Simulation summary

When CuSCN (Pbca) is measured, a = 6.662, b = 10.994, c = 7.224 Å (diffraction, on the paper's own axes).
Q: What does vdW-DF2 give for α-CuSCN?
A: The lattice parameter along the a axis is 6.889 Å, the length of lattice vector b is 11.224 Å and the c-axis length is 7.497 Å.

When ZnCr2O4 (Fd-3m) is measured, a = 8.313 Å (spinel).
Task: estimate the RPBE result for ZnCr2O4 (space group Fd-3m).
Answer: lattice parameter along the a axis 8.468 Å